Crystal	Symmetry	Case	Method	Remark	Result	expt.
(110) tetragonal VTaC2 surface	P4/mmm	6.5 Å film	DFT (LDA)	doubtful: it includes the strain energy of another functional's geometry	surface energy γ 1.95 J/m²	-
trigonal Sn3Ge2Si	P3m1	-	PET-OMAD-S (machine-learned potential)	-	VRH shear modulus G 25.11 GPa; Young's modulus (Voigt–Reuss–Hill average) 64.84 GPa; c11 90.13 GPa; c12 34.54 GPa; c13 30.33 GPa; c33 94.78 GPa	-
monoclinic InGa5P3As3	Cm	-	DFT-PBEsol	-	enthalpy of formation -0.30 eV atom⁻¹	-
hexagonal Ta2NbN3	P-62c	Sb substitutional on Ta (Sb_Ta) (6-fold site), 1 in 12	DFT-r2SCAN	-	average DOS within approximately ±0.4 eV of the Fermi level 0.142 states/eV per atom	-
TiGeO4	Cmmm	(010) surface, 6.4 Å film	PW91	-	calculated minimum direct band gap 1.775 eV	-
(11-20) trigonal ordered In0.5Ga0.5Sb0.5As0.5 surface	P3m1	6.4 Å film	DFT (LDA)	doubtful: it includes the strain energy of another functional's geometry	surface energy γ 0.47 J/m²	-
(11-20) trigonal InAl2BP4 surface	P3m1	9.4 Å film	PET-MAD-S 1.6+D3(BJ) (machine-learned potential)	-	surface energy γ 0.59 J/m²	-
(10-10) trigonal Pb6SeTe5 surface	P-3m1	3.9 Å film	DFT-r2SCAN	-	E_vac − E_CBM 3.93 eV	-
rhombohedral ReAg2Cl6	R-3	2D slab, 2 layers	rev-vdW-DF2	-	VBM depth below vacuum 6.34 eV	-
Cd4S3Te	P3m1	Sb substituting for S (site 2 of 3), 1 in 12	DFT-PBEsol	-	ΔE_sub 2.09 eV	-
(110) sphalerite-type cadmium telluride surface	-	13.6 Å film	DFT-r2SCAN	-	E_vac − E_CBM 3.89 eV	CdTe (zinc blende, F-43m): electron affinity 4.28 eV (300 K)
beta-gallium(II) sulfide	-	-	r2SCAN+D3(BJ)	-	reciprocal of the direction-averaged inverse hole effective mass 0.421 m_e	-
rhombohedral Bi2Te2S	R-3m	2D slab, 1 layer	PBE+D3(BJ)	-	VBM depth below vacuum 5.37 eV	-
rhombohedral Sn2Si2CGe3	R3m	-	DFT-PBEsol	-	average DOS within approximately ±0.4 eV of the Fermi level 0.111 states/eV per atom	-
orthorhombic Y2In2AlN5	Imm2	-	DFT (LDA)	doubtful	reciprocal of the direction-averaged inverse hole effective mass 0.542 m_e	-
(010) monoclinic ordered Al0.5Ga0.5As surface	Cm	9.9 Å film	PBE+D3(BJ)	-	calculated minimum direct band gap 1.700 eV	-
monoclinic W2MoS5Te	Cm	neutral S self-interstitial (S_i), 27-atom cell, from the pure elements	DFT-r2SCAN	doubtful: it includes the strain energy of another functional's geometry	defect formation enthalpy ΔHf 2.84 eV	-
monoclinic ordered Sc0.8In0.2N	C2/m	-	DFT-r2SCAN	-	enthalpy of formation -1.72 eV atom⁻¹	-
(100) tetragonal BaAl4 surface	I4/mmm	9.0 Å film	PBEsol+D3(BJ)	-	average DOS within approximately ±0.2 eV of the Fermi level 0.487 states/eV per atom	-
Ta2PdS6	C2/m	-	PBE+D3(BJ)	-	unit cell dimension a 11.59 Å; length of lattice vector b 3.245 Å; c-axis length 9.840 Å; mass density 6.533 g cm⁻³; mean nearest-neighbour distance 2.400 Å; conventional unit-cell parameter β 114.8 degrees	a = 11.787, b = 3.272, c = 9.971 Å (diffraction, on the paper's own axes)
rhombohedral Bi2Te2Se	R-3m	2D slab, 1 layer	SevenNet-l3i5+D3(BJ) (machine-learned potential)	-	enthalpy of formation -0.24 eV atom⁻¹	-
(110) rock-salt indium(III) nitride surface	Fm-3m	9.8 Å film	DFT (LDA)	-	average DOS within approximately ±0.2 eV of the Fermi level 0.148 states/eV per atom	-
(11-20) trigonal AlBN2 surface	P3m1	8.6 Å film	DFT-PBEsol	-	surface energy γ 1.02 J/m²	-
monoclinic Ti3MoCN	C2	-	DFT-PBE	-	unit cell dimension a 5.948 Å; length of lattice vector b 8.739 Å; c-axis length 4.149 Å; mass density 5.703 g cm⁻³; mean nearest-neighbour distance 2.052 Å; mean bond length at the Mo site for 3-fold coordination 2.074 Å	-
wurtzite GaAs	P63mc	(11-20) surface, 10.0 Å film	DFT-HSE06	-	calculated minimum direct band gap 2.129 eV	bulk GaAs (F-43m): band gap 1.42 eV (298 K, direct)
B2 NiMn	Pm-3m	(110) surface, 4.1 Å film	SevenNet-0 (machine-learned potential)	-	surface energy γ 1.68 J/m²	-
rhombohedral antimony sulfide	R-3m	2D slab, 2 layers	r2SCAN+D3(BJ)	-	VBM depth below vacuum 5.69 eV	-
monoclinic Hf2TiSnS8	P2/m	-	PBE+D3(BJ)	-	enthalpy of formation -1.29 eV atom⁻¹	-
(100) orthorhombic GeZrO4 surface	Cmmm	13.2 Å film	DFT-r2SCAN	-	calculated E_gap 1.54 eV	-
(001) monoclinic CdAl5 surface	P2/m	14.4 Å film	WC	-	work function Φ 4.05 eV	-
(100) body-centered tetragonal indium surface	-	6.7 Å film	WC	doubtful: it includes the strain energy of another functional's geometry	surface energy γ 0.49 J/m²	In (I4/mmm): mean surface energy 0.63 J/m² (generally measured just below melting point)
4H-tin(IV) selenide	-	2D slab, 2 layers	PBE+D3(BJ)	-	VBM depth below vacuum 5.90 eV	-